Computed values

wurtzite InN in P63mc, at 1.5 GPa | GGA-PBEsol | elastic constant C44: 47.32 GPa | Poisson's ratio (Hill average): 0.333 | longitudinal speed of sound in a polycrystal: 5.527 km/s | transverse speed of sound in a polycrystal: 2.767 km/s | elastic Debye temperature: 371.9 K; vs expt.: InN (P63mc): C44 = 55 GPa (film, grazing-incidence inelastic x-ray scattering); InN (P63mc) at ambient pressure: Debye temperature = 660 K (calorimetric, fit over narrow temperature range, heat capacity Debye fit)
MgZnF4 in I41md | GLLB-SC | mean electron mass: 0.59 m_e